Computed values

Within DFT (r2SCAN), rhombohedral Cr₂Se₃ is found to have a largest atomic magnetic moment of 3.03 Bohr magnetons, a magnetisation μ_0M of 0.68 T, an abs(P(E_F)) of 100 % and an E(lowest non-FM order) − E(FM) of 15 meV per magnetic atom. As measured, it has an ordered moment of 2.6 μB (for Cr, 6.5 K, quoted from the magnetic structure study of Adachi et al.). Within diffusion Monte Carlo on cohesion (with LDA's fixed nodes), MgS₂O₇ [P-1] is found to have a DMC cohesive energy of 4.44 eV/atom.